| compound | symmetry | case | theory | remark | result | observed |
|---|---|---|---|---|---|---|
| Sr4As2ClBr | P-1 | P-1 order | MACE-MPA-0 (machine-learned potential) | - | bulk modulus 29 GPa | - |
| CaY2ZrO6 | R3 | +4.5% shear strain between [0001] and [11-20] | DFT (r2SCAN) | doubtful | hole mass (harmonic mean over directions) 2.881 m_e | - |
| MoFe2Pt3 | P4/mmm | - | EAM (force field) | without LO-TO splitting | top optical phonon 225 cm⁻¹ | - |
| RuIrNi4Si6 | Pmm2 | - | DFT (r2SCAN) | - | bulk modulus 208 GPa | - |
| Ta8Ru3Zn | P4/mmm | - | hybrid DFT (HSE06) | - | lowest optical phonon at the zone centre (negative if imaginary) 48.28 cm⁻¹ | - |
| Ti4Ru2NiAl9 | P4mm | - | optB86b-vdW | doubtful: it includes the strain energy of another functional's geometry | energy of formation -0.43 eV per atom | - |
| Ga2AlB2N5 | Imm2 | +1.8% shear strain between [010] and [001] | DFT (PBEsol) | - | median energy of the optical transitions 8.867 eV; energy relative to the unstrained cell 1.914 meV/atom; shear stress 3.886 GPa | - |
| CV2 | P-3m1 | - | r2SCAN+rVV10 | - | volume 10.7 Å³ per atom | CV2 (Pbcn): volume = 10.99 Å³/atom (diffraction) |